LDA predicts that In3AlP4 (space group P-4m2) has a volume of 23.6 Å³/atom. As measured, WO3 (P4/nmm) has a volume of 13.83 Å³/atom (diffraction). optB88-vdW gives tetragonal tungsten(VI) oxide (space group #129) a volume of 14.0 Å³/atom. Experiment gives unstrained NiGa2S4 (P-3m1) a band gap of 1.6 eV (0 K, indirect absorption edge against temperature). TPSS gives NiGa2S4 (nickel gallium sulfide) (space group #12) (under uniaxial strain of +1.5% in the [010] direction, other dimensions fixed) a calculated band gap of 0.43 eV. PET-OMat-S+D3(BJ) (machine-learned potential) predicts that HfZrSe4 (space group #12) (under biaxial strain of +1.5% in the (100) plane) has a lowest optical phonon at the zone centre (negative if imaginary) of 60.45 cm⁻¹. In experiments on SrTiO3 (Pm-3m), the volume is 11.85 Å³/atom (diffraction). PBE+rVV10L predicts that SrTiO3 (STO) (space group #99) has a volume of 12.2 Å³/atom. r²SCAN predicts that SiGe (space group #11) has a volume of 21.4 Å³/atom. WC gives Sr2BiTaO6 (space group #38) (under biaxial strain of +2% in the (010) plane) an energy relative to the unstrained cell of 3.824 meV/atom and a mean in-plane stress, positive in tension of 1.781 GPa. LDA gives MoN (molybdenum mononitride) (space group #194) a lowest optical phonon at the zone centre (negative if imaginary) of 118.9 cm⁻¹. GGA-PBEsol predicts that Ge4Sb2BrI (space group #8) has a mean distance from the Sb site to its 6 nearest neighbours of 2.859 Å. HSE06@PBE gives Al3GaSb4 (space group #215) (under biaxial strain of +2% in the (001) plane) a calculated band gap of 0.82 eV. rVV10 gives Ge2SbInTe5 (space group #156) (under biaxial strain of -2.4% in the (0001) plane) a volume of 30.7 Å³/atom. HSE gives ScAlO3 (scandium aluminate) (space group #161) a calculated band gap of 6.69 eV.